Calculated properties

We ran PBE0 on scandium aluminate perovskite in #62 and found that its lattice constant a is 5.213 Å, its unit-cell parameter b is 7.205 Å and its unit cell dimension c is 4.924 Å. Measurements on ScAlO3 (Pnma) find a = 5.232, b = 7.204, c = 4.937 Å (diffraction, on the paper's own axes).
We ran rVV10 on Co2TiGa in Fm-3m and found that its lattice constant a is 5.858 Å. In experiments on it, a = 5.85 Å (Heusler).